When Ga3YN4 in #47 (on the lattice of YSc3N4) is calculated with GGA-PBEsol, the average nearest-neighbor distance is 2.223 Å and the ⟨d_NN⟩ (Ga site, 6-fold coordination) is 2.265 Å.
When Al2NP in P3m1 (+1.2% biaxial strain in the (0001) plane) is calculated with PET-OMat-S (machine-learned potential), the softest optical mode frequency at q = 0 (negative if unstable) is 145.7 cm⁻¹.
In experiments on Fe (Fm-3m), the volume is 11.89 Å³/atom (diffraction). When fcc Fe is calculated with GGA-PBEsol (remark: not the ground state), the cell volume per atom is 9.9 Å³ per atom.
When Li2SbNbO6 in #148 (-1% uniaxial strain along [11-20]) is calculated with PW91 (remark: doubtful: it includes the strain energy of another functional's geometry), the energy relative to the unstrained structure is 2.225 meV per atom.
We ran AM05 on FeCr2O4 in Fd-3m and found that its maximum spin magnetic moment on a single atom is 3.322 Bohr magnetons.
We ran GGA-PBE on CrNbO4 in I-4m2 and found that its cell volume per atom is 12.2 Å³ per atom.
We ran rev-vdW-DF2 on Ge2InSbTe5 in #8 and found that its cell volume per atom is 31.5 Å³ per atom.
We ran GGA-PBE on a sheet of ordered In0.75Ga0.25S (+0.5% biaxial strain in its plane) (remark: doubtful) and found that its ionization energy is 6.38 eV.